Within Stillinger-Weber (force field), HgCd₂S₂Te(112̄0) (P3m1) (film thickness 8.6 Å) is found to have a surface energy per unit area of 0.65 J m⁻².

Within DFT-PBE, thortveitite-type In₂Si₂O₇(110) (film thickness 5.2 Å) is found to have a valence band maximum below the vacuum level of 7.22 eV.

Within DFT (LDA), ordered In₀.₅Al₀.₅P₀.₂₅As₀.₇₅ (R3m) is found to have a lattice parameter a of 4.093 Å and a c of 40.13 Å.

A substitutional Ru impurity in Co (Fm3̄m) (12.5% Ru doping) was studied in DFT (LDA), where its average DOS within approximately ±0.4 eV of the Fermi level equals 1.527 states/eV per atom, its spin polarization near the Fermi level equals -11.95 %, its net spin magnetic moment per cell equals 8.875 μ_B and its largest atomic spin magnetic moment equals 1.629 μ_B.

Within DFT-PBEsol, the (010) surface of RhCo4 (Immm) (7.0 Å film) is found to have an average DOS within approximately ±0.2 eV of the Fermi level of 1.311 states/eV per atom, a spin polarization near the Fermi level of -50.84 % and a largest atomic spin magnetic moment of 1.839 μ_B.

Within DFT-PBEsol, orthorhombic BaCl₂ (Pnma) is found to have an E_form of -2.63 eV per atom. As measured, it has a formation enthalpy of -858.5 kJ/mol (298 K, experimental value from the JANAF tables).

Within DFT (LDA), the (010) surface of PtNiSi2 (Pmc21) (17.6 Å film) is found to have an electron work function of 5.00 eV.

Within DFT-PBE, an Au atom occupying a Tl lattice site in TlZr₃ (Pm3̄n) (1/8 substitution) (remark: doubtful: it includes the strain energy of another functional's geometry) is found to have a ΔE_sub of -1.28 eV.

Within DFT-PBEsol, SnO₂(0001) (P3₁21) (film thickness 10.4 Å) is found to have a valence band maximum below the vacuum level of 7.38 eV. Experiment gives SnO2 (P42/mnm) an ionisation energy of 7.9 eV.

GaIn₂P₃ (P3m1) was studied in DFT-r2SCAN, where its calculated E_gap equals 0.95 eV.

ordered MoS₀.₂₅Se₀.₂₅Te₁.₅ (P3m1) was studied in rev-vdW-DF2, where its lattice parameter a equals 3.457 Å and its c equals 27.44 Å.

Within DFT (LDA), FeNi (R3̄m) is found to have an average DOS within approximately ±0.2 eV of the Fermi level of 1.204 states/eV per atom, an average Fermi velocity of 3.045 10⁵ m/s, a spin polarization near the Fermi level of -20.94 % and a largest atomic spin magnetic moment of 2.137 μ_B. In experiments on Fe0.5Ni0.5 (alloy, Fm-3m), the ordered moment is 2.54 μB (single crystal, for Fe, 300 K, disordered, neutron scattering).

SnSSe (P3m1) was studied in PBE+D3(BJ), where its lattice parameter a equals 3.752 Å and its c equals 17.88 Å.

P substituting for C (site 2 of 2) in Hf4C3N (R-3m) (1 in 12) was studied in DFT-PBE, where its average DOS within approximately ±0.4 eV of the Fermi level equals 0.182 states/eV per atom.

Within optB88-vdW, a W atom occupying a Ti lattice site in ordered Hf₀.₅Ti₀.₅N (P6̄m2) (1/9 substitution) is found to have an average DOS within approximately ±0.4 eV of the Fermi level of 0.308 states/eV per atom.

A 2D form of 2H beta-GaSe (thickness of 3 layers) was studied in r2SCAN+D3(BJ), where its calculated E_gap equals 1.87 eV. Experimentally, GaSe (P63/mmc) has a band gap of 2.3 eV (film, 3 layers, 77 K, scanning tunnelling spectroscopy).

A 2D form of Al₃Ga₂InTe₆ was studied in DFT-PBE (remark: doubtful), where its valence band maximum below the vacuum level equals 5.13 eV.

Within MACE-MPA-0 (machine-learned potential), NiPtV (Imm2) is found to have a lowest optical-branch frequency at the BZ center (negative for an imaginary mode) of 123.4 cm-1.

rock-salt CaO(110) (Fm3̄m) (film thickness 8.6 Å) was studied in PBE+D3(BJ), where its electron affinity (EA) equals 1.54 eV. When CaO (Fm-3m) is measured, the electron affinity is 0.8 eV (approximate).

Within DFT-PBEsol, CuIn4 (Ccce) is found to have a volume per atom of 22.4 A^3/atom.

Within HSEsol, a 2D form of WSeTe (remark: doubtful) is found to have a valence band maximum below the vacuum level of 5.74 eV.

Within PET-OMat-S (machine-learned potential), NiCu3 (Pmmm) is found to have an E_form of 0.01 eV per atom.

Within WC, tetragonal LaC₂ is found to have an average DOS within approximately ±0.4 eV of the Fermi level of 0.342 states/eV per atom.

Within HSE06@PBE, Ca₄PAsI₂(010) (C2/m) (film thickness 8.7 Å) is found to have an electron affinity (EA) of 2.21 eV.